DFT results

According to GGA-PBEsol, ordered HgS0.5Se0.5 (Pmc21, #26) (remark: doubtful) has a GH of 13.99 GPa, an E_Hill of 38.68 GPa, a Voigt-Reuss-Hill Poisson ratio ν_VRH of 0.383, a polycrystalline P-wave velocity of 3.072 km s⁻¹, a vt (polycrystal) of 1.339 km s⁻¹ and a Debye temperature (elastic) of 149.6 K. At the PET-MAD-S 1.6 (machine-learned potential) level, VZrHfN3 (P3m1, #156) shows a GH of 138.2 GPa, an E_Hill of 345.9 GPa, a stiffness matrix element C11 of 394.2 GPa, a stiffness matrix element C12 of 136.6 GPa, a stiffness matrix element C13 of 158.6 GPa and a stiffness matrix element C33 of 395.3 GPa. At the GGA-PBE level, ordered InP0.5Sb0.5 (P-4m2, #115) (remark: doubtful) shows a GH of 22.09 GPa, an E_Hill of 57.09 GPa, a stiffness matrix element C11 of 76.85 GPa, a stiffness matrix element C12 of 25.39 GPa, a stiffness matrix element C13 of 34.70 GPa and a stiffness matrix element C33 of 68.07 GPa. At the MACE-MPA-0 (machine-learned potential) level, Ga2ZnLi (P2/m, #10) shows a GH of 12.67 GPa, an E_Hill of 34.92 GPa, a Voigt-Reuss-Hill Poisson ratio ν_VRH of 0.378, a polycrystalline P-wave velocity of 3.426 km s⁻¹, a vt (polycrystal) of 1.519 km s⁻¹ and a Debye temperature (elastic) of 202.5 K. At the GGA-PBEsol level, 4H-Si (P63/mmc, #194) shows a GH of 60.82 GPa, an E_Hill of 150.1 GPa, a stiffness matrix element C11 of 183.7 GPa, a stiffness matrix element C12 of 56.03 GPa and a stiffness matrix element C13 of 40.99 GPa. In the lab, Si (Fd-3m) shows a shear modulus of 63.7 GPa (300 K). In the lab, Si (diamond cubic, Fd-3m) shows a Young's modulus of 179 GPa (298 K). At the PET-OMAD-S+D3(BJ) (machine-learned potential) level, AlGa2As3 (P3m1, #156) shows a GH of 37.10 GPa, an E_Hill of 94.67 GPa, a stiffness matrix element C11 of 128.4 GPa, a stiffness matrix element C12 of 45.83 GPa, a stiffness matrix element C13 of 36.98 GPa and a stiffness matrix element C33 of 136.8 GPa. At the PET-OMAD-S (machine-learned potential) level, GaBAs2 (P-4m2, #115) (cell parameters taken from AlBAs2) shows a GH of 55.04 GPa, an E_Hill of 136.2 GPa, a stiffness matrix element C11 of 172.1 GPa, a stiffness matrix element C12 of 30.86 GPa, a stiffness matrix element C13 of 54.13 GPa and a stiffness matrix element C33 of 156.6 GPa. At the GFN1-xTB (tight binding) level, ordered Sn0.5Ge0.5 (F-43m, #216) shows a GH of 22.67 GPa, an E_Hill of 60.93 GPa, an energy difference ΔE with respect to the wurtzite phase of -18.58 meV atom⁻¹, a Voigt-Reuss-Hill Poisson ratio ν_VRH of 0.344, a Vickers hardness HV from an empirical formula of 3.423 GPa and a polycrystalline P-wave velocity of 4.117 km s⁻¹. At the MACE-MPA-0 (machine-learned potential) level, CaGe2 (P-3m1, #164) shows a GH of 27.55 GPa, an E_Hill of 70.18 GPa, an E − E(R-3m) of 16.65 meV atom⁻¹, a Voigt-Reuss-Hill Poisson ratio ν_VRH of 0.274, a polycrystalline P-wave velocity of 4.481 km s⁻¹ and a vt (polycrystal) of 2.502 km s⁻¹. According to MEAM (force field), Ni4Fe3Mn3 (P4/mmm, #123) has a GH of 60.79 GPa, an E_Hill of 162.5 GPa, a stiffness matrix element C11 of 293.3 GPa, a stiffness matrix element C12 of 81.23 GPa, a stiffness matrix element C13 of 120.9 GPa and a stiffness matrix element C33 of 262.1 GPa. According to SevenNet-0 (machine-learned potential), Al3BP2As2 (Pmm2) has a GH of 35.52 GPa and an E_Hill of 93.37 GPa. At the PET-OMAD-S (machine-learned potential) level, beta-Si3N4 (input structure in space group P63/m) shows a GH of 107.6 GPa, an E_Hill of 280.2 GPa, a stiffness matrix element C11 of 394.9 GPa, a stiffness matrix element C12 of 186.8 GPa, a stiffness matrix element C13 of 116.7 GPa and a stiffness matrix element C33 of 496.5 GPa. In experiments on it, the shear modulus is 122 GPa (β, ceramic, hot-pressed, directional average), the Young's modulus is 320 GPa (ceramic, 298 K, hot-pressed, density 3.12 g/cm3), the C11 is 433 GPa (β, single crystal), the C12 is 195 GPa (single crystal, Brillouin scattering), the C13 is 120 GPa (β, whiskers) and the C33 is 600 GPa (β, whiskers).